DFT results

compound & symmetry & case & theory & remark & result & lab value \\
\hline
SrZn(SO3)2 & P21/c & - & r²SCAN & - & shear modulus 13 GPa; Young's modulus 33 GPa & - \\
Ta2Mn3Si(11-20) slab & P63/mmc & - & RPBE & - & adsorption energy of H by RPBE -0.77 eV & - \\
HfMoN2 & Pnma & - & a search for hops corrected in HSE06 (with a learned potential, which alone relaxed some or all structures) & here with no correction for the supercell's size & migration barrier for interstitial Cu along the easiest path, by HSE06 0.391 eV & - \\
beta-dimagnesium silicide & - & - & r²SCAN & - & energy of formation -0.20 eV per atom & formation enthalpy -63.59 kJ/mol, or -0.2197 eV/atom (cubic) \\
SrPrCuSe3(101) slab & Pnma & - & r²SCAN & - & surface energy 0.51 J/m² & - \\
TlSbO3 & R-3 & - & r²SCAN & - & volume 18.3 Å³ per atom & TlSbO3 (P6322): volume 17.40 Å³/atom (diffraction) \\
ottemannite Sn2S3 & Pnma & - & a fit to the RPA's screening (on r2SCAN's bands) & - & inverse range of the screening 1.27 Å⁻¹ & - \\
La6Ir3Zn & P21/m & - & r²SCAN & - & net moment 0.00 μB per atom & - \\
D019 Fe3Sn(0001) slab & - & slab: large & RPBE & - & adsorption energy of O by RPBE -0.33 eV & - \\
ZnBeTe2(102) slab & I-42d & slab: large & the study of adsorption in HSE06+D4 (starting from r2SCAN's structures) & - & adsorption energy of H by HSE06+D4 1.66 eV & - \\
Sr2Bi2S5 & P-3m1 & - & a fit to the RPA's screening (on r2SCAN's bands) & - & inverse range of the screening 1.21 Å⁻¹ & - \\
FeGa4 & Im-3m & - & r²SCAN & - & bulk modulus 89 GPa & - \\